First-principles data

1. ZrCoBe (Pnma, orthorhombic): DFT-r2SCAN highest magnetic moment on any atom 0.82 μ_B, magnetisation μ_0M 0.00 T, absolute spin polarisation at the Fermi level 0.00 %, energy of the lowest non-ferromagnetic order relative to the ferromagnetic state -14 meV per magnetic atom
2. Cs2LiAl3F12 (R-3m, rhombohedral): DFT-r2SCAN D_calc 3.93 g/cm3, signed distance to the hull of all other phases (positive above) -25 meV/atom, E_coh 5.03 eV atom⁻¹
3. LaMg4Pd (Cmcm), spin-orbit: if heavy: r2SCAN with the coupling to phonons Sommerfeld constant from r2SCAN with any spin-orbit coupling correction included 14.57 mJ/(mol K²)
4. Na3HfNbSi3O12 (Cc, monoclinic): DFT-HSE06 calculated minimum vertical gap between the valence and conduction bands 4.97 eV, D_calc 3.84 g/cm3
5. ZnSb2O6 (zinc antimonate) (P4_2/mnm, tetragonal): HSE06, of the electrons alone, at long wavelengths double refraction 0.087, n 1.982
6. Zr2N (P4_2/mnm, tetragonal): DFT-r2SCAN magnetization M 0.00 Bohr magnetons per atom
7. K3NaFe2O8 (P-3m1): r2SCAN+U+rVV10 K_0 39 GPa
8. CdAl4As4Se (R3m, rhombohedral), temperature: 300, grain: 1: DFT-HSE06 lattice part of the thermal conductivity parallel to c at 300 K (Boltzmann transport theory, HSE06 hybrid DFT) 5.79 W/(m·K)
9. Ti4Al2ON (P-3m1): anisotropic Eliashberg theory in r2SCAN anisotropic Eliashberg T_c (r2SCAN, with any spin-orbit correction) 2.2 K
10. Tl2HfTe3 (P21/m), temperature: 600, carriers: electrons, doping: 19: strained cells' stresses (r2SCAN+rVV10) longitudinal modulus M passed to AMSET 53 GPa
11. Sc3Ge7 (Cmmm, orthorhombic): DFT-r2SCAN mean atomic volume 18.1 Å³ per atom
12. InSbS3 (P2_1/m, monoclinic): AMSET without the carriers' screening of phonons (r2SCAN's bands fitted to HSE06's, with spin-orbit coupling) ratio of POP to total scattering rate for electrons in the pristine crystal at T = 600 K 95 %, thermoelectric power factor (PF) anisotropy ratio, best/worst axis, with electron doping optimised for the best axis (AMSET, T = 600 K) 20.1, AMSET power factor at 600 K and optimal electron doping along the most favourable axis 13.8 μW/(cm K²), electrical conductivity at an electron concentration of 10¹⁹ cm⁻³ and 600 K (AMSET) 33 S/cm, μ_n from AMSET at 600 K and 10¹⁹ electrons/cm³ 21 cm²/Vs
13. 4H-barium rhodate (P6_3/mmc, hexagonal): DFT-r2SCAN magnetization M 0.20 Bohr magnetons per atom
14. AuIrTe4 (P2/m): r2SCAN+rVV10 K_0 44 GPa
15. BiMn2O5 (Pbam): DFT-r2SCAN ΔH_f -1.87 eV atom⁻¹
16. MnFe8 (I4/mmm), (110) surface: DFT-r2SCAN work function Φ 4.64 eV
17. Zr6CN2 (P-31m, trigonal), (0001) surface: DFT-r2SCAN surface formation energy 1.71 J m⁻²
18. Cu2ZnSi (Fm-3m, cubic): DFT-r2SCAN D_calc 7.32 g/cm3, signed distance to the hull of all other phases (positive above) 194 meV/atom, E_coh 3.37 eV atom⁻¹, electronic density of states at the Fermi level N(E_F) 0.30 per eV per atom
19. monoclinic HfO2 (P21/c): DD-r2SCANH with spin-orbit coupling calculated bandgap 6.54 eV; vs measured: band gap = 5.9 eV
20. Ba2CaIrO6 (Fm-3m): DFT-r2SCAN mean atomic volume 14.7 Å³ per atom; vs measured: volume = 14.63 Å³/atom (298 K, diffraction)
21. BeCdSi2P4 (I-4): DFT-HSE06 calculated bandgap 2.05 eV
22. Cu2SiSe3 (Cc, monoclinic), temperature: 600, bands: hse06, carriers: holes, doping: 19: AMSET without the carriers' screening of phonons (r2SCAN's bands fitted to HSE06's, with spin-orbit coupling) p-type carrier mobility at 600 K computed with AMSET 53 cm²/Vs, AMSET-calculated p-type mobility at 600 K along the axis with the second-highest mobility 24 cm²/Vs, polar optical phonon (POP) fraction of intrinsic hole scattering at 600 K 90 %, polar optical phonon scattering rate of holes in the pure crystal at 600 K 44.1 per ps, μ_p from AMSET at 600 K and 10¹⁹ holes/cm³ 34 cm²/Vs, AMSET electrical conductivity at 600 K for a hole concentration of 10¹⁹ cm⁻³ 55 S/cm
23. Nb12O29 (C2/m): DFT-HSE06 (remark: the magnetic order is undecided) highest magnetic moment on any atom 0.15 μ_B, magnetisation μ_0M 0.03 T
24. Th2Rh6Be (Fm-3m, cubic): Eliashberg theory (on r2SCAN's linear response, with PBEsol's spin-orbit correction) Sommerfeld constant from r2SCAN with any spin-orbit coupling correction included 25.45 mJ/(mol K²), anisotropic Eliashberg T_c (r2SCAN, with any spin-orbit correction) 0.3 K, EPC constant λ (r2SCAN, SOC-corrected where applicable) 0.38, T_c (iso. Eliashberg, r2SCAN, incl. any SOC correction) 0.2 K, intrinsic London penetration depth from r²SCAN, with any correction for spin-orbit coupling 47 nm, intrinsic coherence length ξ_0 (r²SCAN, SOC-corrected where applicable) 2224 nm